compound	symmetry	method	remark	formation energy [eV atom⁻¹]	experiment
AlLuH4F2	#139	PBEsol+D3(BJ)	-	-1.40	-
Cu2Y2O5	#12	DFT-PBEsol	-	-2.25	Cu2Y2O5 (Pna21): formation enthalpy = -2210 kJ/mol (powder, 298.15 K)
scheelite-type VScO4	#88	LAK	doubtful: it includes the strain energy of another functional's geometry	-3.20	-
SnBaO3	#167	MACE-MPA-0+D3(BJ) (machine-learned potential)	-	-2.46	-
K2CdGeSe3S	Cm	PBEsol+D3(BJ)	doubtful: it includes the strain energy of another functional's geometry	-0.87	-
Al5Ni2	#15	DFT-HSE06	doubtful: it includes the strain energy of another functional's geometry	-0.47	-
LiNaTeF6	#149	DFT (LDA)	-	-2.58	-
beta-quartz GeO2	#180	DFT-r2SCAN	-	-1.71	GeO2 (amorphous): formation enthalpy = -128.3 kcal/mol (298 K, glass)
Sc3Se2S	Immm	MS-B86bl	doubtful: it includes the strain energy of another functional's geometry	-1.66	-
Ga2In3Tl3C6	#6	DFT-r2SCAN	-	1.07	-
Mg2Ag3PdZn2	Fmmm	DFT-r2SCAN	-	-0.24	-
Zr2Hf2S5Te3	#6	rVV10	-	-1.35	-